First-principles data

Formula	Symmetry	Case	Theory	Remark	Result	observed
intermetallic LiZrPtIn	P4/nmm	-	HSE06	-	average DOS within approximately ±0.2 eV of the Fermi level 0.143 states/eV per atom	-
Rh4PtSi2	R-3m	-	MACE-MPA-0 (machine-learned potential)	-	Hill shear modulus 31.59 GPa; aggregate Young's modulus Y (VRH) 90.09 GPa; stiffness matrix element C11 284.7 GPa; stiffness matrix element C12 256.6 GPa; stiffness matrix element C13 160.8 GPa; stiffness matrix element C33 202.2 GPa	-
Ba2TlPCl2	P-6m2	uniaxial [1-100] strain of -2.25%, laterally clamped	PBEsol	without LO-TO splitting	ω_max(Γ) 255 cm^-1	-
intermetallic Pt5Ag	P4/mmm	+1.6% biaxial strain parallel to (100)	MACE-MPA-0 (machine-learned potential)	-	volume 16.3 A^3/atom	-
intermetallic Co5Cu3	R-3m	+0.75% biaxial strain parallel to (0001)	EAM (force field)	-	strain energy 1.254 meV/atom; average in-plane normal stress (+ tensile, − compressive) 2.302 GPa	-
LaLuAl2O6 (lanthanum lutetium aluminum oxide)	P-3m1	-	LDA	doubtful: it includes the strain energy of another functional's geometry	formation energy -3.45 eV/atom	-
Cd4S2SeTe	P3m1	-	MACE-MPA-0 (machine-learned potential)	-	Hill shear modulus 13.57 GPa; aggregate Young's modulus Y (VRH) 36.69 GPa; stiffness matrix element C11 58.82 GPa; stiffness matrix element C12 34.14 GPa; stiffness matrix element C13 28.49 GPa; stiffness matrix element C33 70.83 GPa	-
ZrCoNi6	P4/mmm	-	EAM (force field)	-	Hill shear modulus 64.42 GPa; aggregate Young's modulus Y (VRH) 170.7 GPa; stiffness matrix element C11 257.6 GPa; stiffness matrix element C12 82.97 GPa; stiffness matrix element C13 143.2 GPa; stiffness matrix element C33 210.9 GPa	-
orthorhombic germanium monosulfide	-	sheared by +5.4% between the [100] and [010] axes	rev-vdW-DF2	-	strain energy 3.690 meV/atom; σ_shear 1.061 GPa	-
MnGaSi (manganese gallium silicide)	Pnma	-	HSE06	-	volume 12.0 A^3/atom	-
intermetallic Ni3Cd	I4/mmm	keeping the Ni3Ga lattice	PBEsol	-	bulk modulus B_0 304 GPa	-
hcp argon	P63/mmc	-	rVV10	-	calculated smallest valence-to-conduction band gap at the same k-point 8.315 eV	Ar (Fm-3m): band gap 14.2 eV (exciton series limit in absorption and reflection)
La2AlLuO6 (lanthanum aluminum lutetium oxide)	Pm	+1% [001] uniaxial strain	r2SCAN	doubtful	direction-averaged hole mass m_h (harmonic mean) 3.176 mₑ	-
Ga2AlB2Sb5	R3m	-	PBEsol	-	formation energy 0.24 eV/atom	-
trirutile-type lithium hexafluorotitanate	-	at 3 GPa	PBEsol	without LO-TO splitting	ω_max(Γ) 715 cm^-1	-
Ti2MnPt2CuMg2	P-4m2	-	PBEsol	-	volume 14.4 A^3/atom	-
CsNa2AsSe4	I-42m	on the lattice of CsNa2SbSe4	LDA	-	calculated smallest valence-to-conduction band gap at the same k-point 1.108 eV	-
intermetallic MnPtCu2	I4/mmm	spin spiral, turn angle 120°	PBEsol	-	net magnetic moment μ 0.00 μ_B/atom	-
SbAlCl6	C2/m	-	r2SCAN+D3(BJ)	-	volume 29.3 A^3/atom	-
InNiSb (indium nickel antimonide)	F-43m	-	r2SCAN	-	lattice parameter a 6.223 angstrom; calculated density 8.136 g/cm^3; average nearest-neighbor distance 2.695 angstrom	-
Hf3ZrO8	Amm2	+1% biaxial strain in the (001) plane	PBEsol	-	volume 11.2 A^3/atom	-
RbInTe (rubidium indium telluride)	Cmcm	-	r2SCAN	-	volume 39.7 A^3/atom	-
NaCuZrTe3 (sodium copper zirconium telluride)	Cmcm	-	r2SCAN	-	calculated density 5.708 g/cm^3; average nearest-neighbor distance 2.761 angstrom; lattice parameter a 4.080 angstrom; b-axis lattice constant 14.68 angstrom; unit cell dimension c 10.89 angstrom; average Te-site bond length (first coordination sphere) 2.597 angstrom	-
CuAl3P2Se2	P-4m2	-	PBEsol+U+SOC	-	volume 21.0 A^3/atom	-
W2Mo2NbCrC6	Cm	-	HISS	-	average DOS within approximately ±0.4 eV of the Fermi level 0.221 states/eV per atom	-
Ru3CuZn4	Cmcm	-	LDA	-	average DOS within approximately ±0.4 eV of the Fermi level 0.989 states/eV per atom	-
C18H10Cl2O2Se2	P-1	-	r2SCAN+D3(BJ)-ATM	-	volume 11.4 A^3/atom	-
intermetallic W2CoPt	Pmmm	keeping the W2IrPt lattice	MACE-MPA-0 (machine-learned potential)	-	Hill shear modulus 111.3 GPa; aggregate Young's modulus Y (VRH) 280.4 GPa; Hill-averaged Poisson ratio 0.260; longitudinal acoustic velocity (polycrystalline average) 4.513 km/s; speed of sound (shear waves, polycrystal) 2.571 km/s; θ_D from elastic constants 342.5 K	-
BeCd5S6 (beryllium cadmium sulfide)	P3m1	-	r2SCAN	-	formation energy -0.78 eV/atom	-
UMn2Ge2 (uranium manganese germanide)	I4/mmm	-	LDA	-	net magnetic moment μ 1.06 μ_B/atom	net moment 1.2 μB/atom (roughly, at a low temperature, by pulsed-field magnetisation, on a single crystal)
intermetallic WIr2Ga	P4/mmm	-	PBEsol	-	θ_D from elastic constants 366.7 K	-
intermetallic Rh3Pt4	Immm	-1.2% [001] uniaxial strain	PET-MAD-S 1.6 (machine-learned potential)	-	strain energy 1.680 meV/atom; uniaxial stress σ (positive in tension) -3.096 GPa	-